First-principles data

compound  symmetry  case  functional  remark  result  experimental value
ZrTiFe4  F-43m  -  r2SCAN+rVV10  doubtful  total magnetic moment per atom 1.15 Bohr magnetons per atom  -
Bi4Al3N7  R3m  -  DFT (PBEsol)  -  average volume per atom 12.8 Å3/atom  -
CsAgS  P4/nmm  -  TASK  -  calculated smallest direct gap 2.525 eV  -
MgPb4Se5  C2/m  -  SevenNet-l3i5 (machine-learned potential)  -  heat of formation -0.68 eV atom⁻¹  -
beta-arsenic(III) telluride  -  -  r2SCAN+D3(BJ)  without LO-TO splitting  maximum zone-center phonon frequency (no LO-TO splitting) 207 1/cm  highest zone-centre phonon 198.3 cm⁻¹ (powder, 295 K, Raman scattering)
Mg2Sb2S4BrCl  Cm  -  DFT (PBEsol)  -  lowest ω_opt(Γ) (< 0 if imaginary) 46.87 1/cm; ε_∞ (isotropic average) 7.254; orientationally averaged refractive index in the long-wavelength limit 2.693  -
L12 CrPt3  -  -  MACE-MPA-0 (machine-learned potential)  -  average volume per atom 15.1 Å3/atom  volume 14.52 Å³/atom (diffraction)
Hf3S5Te  P31m  -  vdW-DF-C09  -  CBM effective mass 0.47 m_0  -
CdSnPSb  I212121  -  DFT (PBEsol)  -  average volume per atom 29.4 Å3/atom  -
Ag2HgGeS2Te2  C2  -  HSE06 hybrid DFT  -  calculated smallest direct gap 0.759 eV  -
PdAg2Br6  P-31m  -  vdW-DF3-opt1  -  heat of formation -0.52 eV atom⁻¹  -
Hf2Zr4Ni5Ru  I4mm  -  DFT (PBEsol)  -  heat of formation -0.42 eV atom⁻¹  -
ScGaAl2O6  R3m  -  DFT (PBEsol)  without LO-TO splitting  maximum zone-center phonon frequency (no LO-TO splitting) 720 1/cm  -
SrCaO2  I41/amd  -1.5% uniaxial strain along [110]  DFT (PBEsol)  -  static dielectric constant κ 22.2  -
Au3TaSeTe3  R3m  -  DFT (PBEsol)  -  heat of formation -0.21 eV atom⁻¹  -
Cs2PbF2At2  I4/mmm  at 1.5 GPa  HSE06 hybrid DFT  -  calculated VBM–CBM gap 3.42 eV  -
In2Al2Te3S3  Cm  -  PET-MAD-S 1.6+D3(BJ) (machine-learned potential)  -  bulk modulus B_0 27 GPa  -
Cu2ZnSiS4  Pc  -1.2% biaxial strain in the (100) plane  r2SCAN meta-GGA  without LO-TO splitting  maximum zone-center phonon frequency (no LO-TO splitting) 520 1/cm  -
Sc2AuIn  P4/mmm  -  PET-OMat-S (machine-learned potential)  -  C44 50.93 GPa; isotropic Poisson ratio (VRH) 0.306; polycrystalline longitudinal sound velocity 4.012 km/s; polycrystalline transverse sound velocity 2.123 km/s; elastic Debye temperature θ_D 254.8 K  -
Ti2VCN2  Cm  -  BLYP  -  density of states within about 0.2 eV of the Fermi energy 0.794 states/eV per atom; largest atomic spin magnetic moment 0.004 μ_B  -
LiSi2P3  Imm2  +1.5% shear strain between [001] and [100]  rev-vdW-DF2  -  energy difference ΔE with respect to the unstrained lattice 0.599 meV per atom; stress in shear 0.665 GPa  -
LaRuIrB2  I-4m2  -  DFT-LDA  -  heat of formation -0.56 eV atom⁻¹  -
V4InAlC2  P-6m2  -  DFT (PBEsol)  -  bulk modulus B_0 176 GPa  -
NaBC  P63/mmc  -  DFT (PBEsol)  -  energy at which optical absorption first reaches 10 per micrometre 1.401 eV; optical reflectance for 589 nm light 30.19 %; n(589 nm) 3.015; extinction coefficient k at 589 nm 1.075; n(193 nm) 1.882; extinction coefficient k at 193 nm 1.316  -